Calculated properties

At the optB88-vdW level, Y3FeSb [Pm-3m] shows a lowest ω_opt(Γ) (< 0 if imaginary) of 64.00 cm-1.
According to OFR2, InGa3PSb3 [Cm, #8] has a V/N of 22 Å^3/atom.
According to RPA@r2SCAN, Zr2N [P-3m1, #164] (remark: doubtful: it includes the strain energy of another functional's geometry) has a formation enthalpy of -1.3 eV per atom.
According to DFT-r2SCAN, Sr2PbO4-type Cd2SnO4 has a largest normal-mode wavenumber at the simulation cell's Brillouin-zone center of 611.3 cm-1.
According to PET-MAD-S 1.6 (machine-learned potential), InGa3P3Sb [P3m1, #156] (remark: without LO-TO splitting) has a top zone-centre optical mode of 376 cm-1.
At the rVV10 level, AtBr3 [Cmc21] (remark: without LO-TO splitting) shows a top zone-centre optical mode of 174 cm-1.
At the MACE-MPA-0 (machine-learned potential) level, Zn4As2IBr [I-4, #82] (under biaxial strain of +1.6% in the (100) plane) shows a strain energy per atom of 1.380 meV atom⁻¹ and a mean biaxial stress (tension positive) of 0.483 GPa.
At the DD-r2SCANH level, SnZrCl6 [R-3, #148] (+1.6% strain along [0001], no Poisson relaxation) shows a calculated minimum direct band gap of 4.278 eV.
At the OFR2 level, HfZrPtTe5S [Cm, #8] (remark: doubtful: it includes the strain energy of another functional's geometry) shows an enthalpy of mixing ΔH_mix from the Cm end members HfZrPtS6 and HfZrPtTe6 of 36.27 meV atom⁻¹.
According to DFT-PBEsol, tetragonal KN3 ([100] axis strained uniaxially by -1%) has a calculated minimum direct band gap of 4.165 eV.
At the DFT-HSE06 level, SrHgSn [P63mc, #186] ([0001] axis strained uniaxially by -2%) shows a V/N of 29 Å^3/atom.
At the AM05 level, BaSiClF5 [I4mm, #107] shows a V/N of 21 Å^3/atom.
Experimentally, unstrained TiO (Fm-3m) has a volume of 9.11 Å³/atom (diffraction). At the DFT-r2SCAN level, ε-TiO (under biaxial strain of -2.4% in the (10-10) plane) shows a V/N of 10 Å^3/atom.
At the DFT-HSE06 level, MnSi4 [Im-3m, #229] (remark: doubtful) shows a lowest ω_opt(Γ) (< 0 if imaginary) of 95.20 cm-1.
At the DFT (LDA) level, MgPb2ZnTe4 [R3m, #160] shows a calculated band-gap energy of 0.4 eV.
According to PET-OMAD-S (machine-learned potential), ZrNi4Ag [F-43m, #216] (under biaxial strain of +1.2% in the (001) plane) has a V/N of 13 Å^3/atom.